| crystal | space group | system | functional | remark | result | expt. |
|---|---|---|---|---|---|---|
| MgSe2Zn | P3m1, no. 156 | neutral H at an interstitial site, supercell size: 36 atoms | DFT (PBE) | - | calculated widest gap in the density of states around E_F 1.033 eV; calculated gap between the highest occupied and lowest unoccupied levels 0.696 eV | - |
| zircon-type scandium phosphate | - | As replacing P, substituted fraction x = 1/6 | HSEsol | - | calculated widest gap in the density of states around E_F 5.997 eV; calculated gap between the highest occupied and lowest unoccupied levels 5.997 eV | undoped ScPO4 (I41/amd): optical gap 7.5 eV (powder, exciton peak in VUV luminescence excitation spectrum) |
| cubic calcium stannate | - | K replacing Ca, substituted fraction x = 1/8 | rev-vdW-DF2 | - | calculated widest gap in the density of states around E_F 1.333 eV; calculated gap between the highest occupied and lowest unoccupied levels 0.000 eV | undoped CaSnO3 (Pnma): band gap 4.4 eV (powder, diffuse reflectance) |
| zinc-blende gallium phosphide | - | - | LAK | - | calculated widest gap in the density of states around E_F 2.312 eV; calculated gap between the highest occupied and lowest unoccupied levels 2.312 eV | band gap 2.2 eV (zincblende, 300 K) |
| ClO3Rb | R3m, no. 160 | - | PBEsol+D3(BJ) | - | calculated widest gap in the density of states around E_F 5.171 eV; calculated gap between the highest occupied and lowest unoccupied levels 5.171 eV | - |
| 4H-ZnS | P63mc | - | PBE0 | - | calculated widest gap in the density of states around E_F 4.242 eV; calculated gap between the highest occupied and lowest unoccupied levels 4.242 eV | band gap 3.85 eV (4H) |
| Ba2CaMoO6 | I4/m | neutral O vacancy (6-fold site), 30-atom cell | hybrid DFT (HSE06) | - | calculated widest gap in the density of states around E_F 2.174 eV; calculated gap between the highest occupied and lowest unoccupied levels 0.000 eV; total spin moment m_s of the cell 2 μB; highest spin moment of any atom 0.501 μB | - |
| dipotassium disulfide | P-62m, no. 189 | Br replacing S (site 2 of 2), x_Br = 5.56% | PBE0 | - | calculated widest gap in the density of states around E_F 2.273 eV; calculated gap between the highest occupied and lowest unoccupied levels 1.255 eV | - |
| NbO6SbTi | P-1, no. 2 | N replacing O (site 4 of 6), x_N = 4.17% | HSE03 | - | calculated widest gap in the density of states around E_F 2.008 eV; calculated gap between the highest occupied and lowest unoccupied levels 2.008 eV; total spin moment m_s of the cell 1 μB; highest spin moment of any atom 0.570 μB | - |
| scandium tantalate | Pc, no. 7 | - | DFT (PBE) | - | calculated widest gap in the density of states around E_F 3.010 eV; calculated gap between the highest occupied and lowest unoccupied levels 3.010 eV | - |
| CdGeO6SnZn | R3, no. 146 | - | hybrid DFT (HSE06) | - | calculated widest gap in the density of states around E_F 3.108 eV; calculated gap between the highest occupied and lowest unoccupied levels 3.108 eV | - |
| AlInN2 | P3m1, no. 156 | neutral N self-interstitial, supercell size: 36 atoms | PBE0@PBE | - | calculated widest gap in the density of states around E_F 2.346 eV; calculated gap between the highest occupied and lowest unoccupied levels 2.346 eV; total spin moment m_s of the cell 1 μB; highest spin moment of any atom 0.154 μB | Al0.5In0.5N (alloy, wurtzite, P63mc): optical gap 2.56 eV (film, sputtered on sapphire, degenerate n-type 10^20-10^21 cm-3, Burstein-Moss shifted) |
| Br2Cl3Li5 | R-3m, no. 166 | - | optB88-vdW | - | calculated widest gap in the density of states around E_F 5.656 eV; calculated gap between the highest occupied and lowest unoccupied levels 5.656 eV | - |
| HZO | P21, no. 4 | - | HSE06@PBE | - | calculated widest gap in the density of states around E_F 5.619 eV; calculated gap between the highest occupied and lowest unoccupied levels 5.619 eV | - |
| BiSb3Te6 | Cm, no. 8 | - | HSE06@PBE | - | calculated widest gap in the density of states around E_F 0.492 eV; calculated gap between the highest occupied and lowest unoccupied levels 0.492 eV | BiSb3Te6 (alloy, R-3m): band gap 0.17 eV (FTIR absorption edge) |
| MgO2Zn | R-3m, no. 166 | neutral antisite Zn on the Mg sublattice, supercell size: 28 atoms | HSE06@PBE | - | calculated widest gap in the density of states around E_F 4.155 eV; calculated gap between the highest occupied and lowest unoccupied levels 4.155 eV | Mg0.5Zn0.5O (alloy): band gap 4.5 eV (film) |
| Cd2HgTe3 | I-4m2, no. 119 | - | HSE06@PBE | - | calculated widest gap in the density of states around E_F 0.900 eV; calculated gap between the highest occupied and lowest unoccupied levels 0.900 eV | - |
| GeS4Sb2 | R3m, no. 160 | neutral antisite Ge on the Sb sublattice (site 1 of 2), supercell size: 28 atoms | DFT-LDA | - | calculated widest gap in the density of states around E_F 0.275 eV; calculated gap between the highest occupied and lowest unoccupied levels 0.000 eV | - |
| zirconia | C2/m, no. 12 | Y replacing Zr (site 2 of 2), x_Y = 12.5% | HSE06@PBE | - | calculated widest gap in the density of states around E_F 4.599 eV; calculated gap between the highest occupied and lowest unoccupied levels 1.655 eV; total spin moment m_s of the cell 1 μB; highest spin moment of any atom 0.294 μB | undoped ZrO2 (monoclinic, P21/c): band gap 5.83 eV (direct) |
| Pb5S4Se | C2/m, no. 12 | neutral S self-interstitial, supercell size: 30 atoms | PBE0 | - | calculated widest gap in the density of states around E_F 1.454 eV; calculated gap between the highest occupied and lowest unoccupied levels 1.454 eV | - |
| α-cesium antimony chloride | P321, no. 150 | - | HSE06@PBE | - | calculated widest gap in the density of states around E_F 3.099 eV; calculated gap between the highest occupied and lowest unoccupied levels 3.099 eV | optical gap 2.86 eV (single crystal, 295 K, UV-vis absorption edge) |
| pyrite-type CdS2 | Pa-3, no. 205 | Se replacing S, substituted fraction x = 1/16 | PBE0 | - | calculated widest gap in the density of states around E_F 2.842 eV; calculated gap between the highest occupied and lowest unoccupied levels 2.842 eV | - |
| alpha-LiAlO2 | R-3m | neutral H interstitial, 28-atom cell | HSE06@PBE | doubtful | calculated widest gap in the density of states around E_F 3.357 eV | - |
| indium monotelluride | - | neutral In vacancy in a sheet, supercell size: 36 atoms | r2SCAN+rVV10 | doubtful: the moment doesn't fit the electron count, so bands are partly filled on this k-mesh | calculated widest gap in the density of states around E_F 1.133 eV; calculated gap between the highest occupied and lowest unoccupied levels 0.000 eV | - |
| chromium vanadate-III | - | Mo replacing vanadium, x_Mo = 25% | DFT (r2SCAN) | - | calculated widest gap in the density of states around E_F 1.174 eV; calculated gap between the highest occupied and lowest unoccupied levels 0.000 eV | undoped CrVO4 (orthorhombic CrVO4-type (phase III), Cmcm): band gap 2.62 eV (powder, 300 K, optical absorption) |
| Ge3N8Si3 | R3, no. 146 | - | AM05 | - | calculated widest gap in the density of states around E_F 2.983 eV; calculated gap between the highest occupied and lowest unoccupied levels 2.983 eV | - |
| scheelite SrWO4 | I41/a | neutral W interstitial, 24-atom cell | DFT (PBEsol) | - | calculated widest gap in the density of states around E_F 2.026 eV; calculated gap between the highest occupied and lowest unoccupied levels 1.135 eV | - |
| Mo2S5Se3W2 | P3m1, no. 156 | - | r2SCAN+rVV10 | - | calculated widest gap in the density of states around E_F 0.463 eV; calculated gap between the highest occupied and lowest unoccupied levels 0.463 eV | - |
| LiAgP2S6 | C2 | - | PBE+D3 | - | calculated widest gap in the density of states around E_F 1.224 eV; calculated gap between the highest occupied and lowest unoccupied levels 1.224 eV | - |
| MgO5Zn4 | I-4, no. 82 | neutral O self-interstitial, supercell size: 30 atoms | HSE06@PBE | - | calculated widest gap in the density of states around E_F 3.093 eV; calculated gap between the highest occupied and lowest unoccupied levels 3.093 eV | Mg0.2Zn0.8O (wurtzite, P63mc): band gap 3.58 eV (film, 300 K, UV-Vis transmittance and reflectance) |
| Al2AsP | R3m, no. 160 | - | DFT (PBEsol) | - | calculated widest gap in the density of states around E_F 1.286 eV; calculated gap between the highest occupied and lowest unoccupied levels 1.286 eV | - |
| MoSe2 | - | Nb substituting for Mo in a sheet, 14.3% Nb | DFT (PBEsol) | doubtful: the moment doesn't fit the electron count, so bands are partly filled on this k-mesh | calculated widest gap in the density of states around E_F 1.473 eV; calculated gap between the highest occupied and lowest unoccupied levels 0.000 eV | - |